DFT-PBEsol run on monoclinic Au-In-Bi compound Au2InBi2 (space group P2_1/m), (100)-plane biaxial strain: -0.8% finished: V/N = 26 A^3/atom
DFT-PBEsol run on monoclinic Zr-Pt-Ni-Pd compound Zr4Pt2NiPd (space group Pm), (001)-plane biaxial strain: +0.8% finished: V/N = 18 A^3/atom
DFT-r2SCAN run on B2 lead sulfide finished: V/N = 24 A^3/atom; vs experiment: PbS (Fm-3m): volume 25.91 Å³/atom (150 K, diffraction)
DFT-r2SCAN run on BaAsF (space group Cmcm) finished: V/N = 24 A^3/atom
DFT-HSE06 run on monoclinic Cu4AlGa2BS8 (space group C2), (001)-plane biaxial strain: -1.5% finished: V/N = 17 A^3/atom
rev-vdW-DF2 run on trigonal Ti2Pt3S3Se7 (space group P3m1) finished: V/N = 21 A^3/atom
DFT-r2SCAN run on La2PtBi2 (space group P63/mmc) finished: V/N = 31 A^3/atom
BEEF-vdW run on hexagonal manganese copper gallium carbide (Mn4CuGaC2) (space group P-6m2) finished: V/N = 11 A^3/atom
DFT-PBEsol run on tetragonal Sc-Ru-Co compound Sc4RuCo (space group P4/mmm) finished: V/N = 19 A^3/atom
r2SCAN+rVV10 run on cubic sodium ytterbium fluoride (NaYbF3) (space group Pm-3m) finished: V/N = 16 A^3/atom
r2SCAN+D4 run on hexagonal La2O2S (space group P-3m1) finished: V/N = 20 A^3/atom; vs experiment: volume 19.70 Å³/atom (diffraction)
DFT-r2SCAN run on orthorhombic cadmium germanium arsenide (space group Ama2) finished: V/N = 26 A^3/atom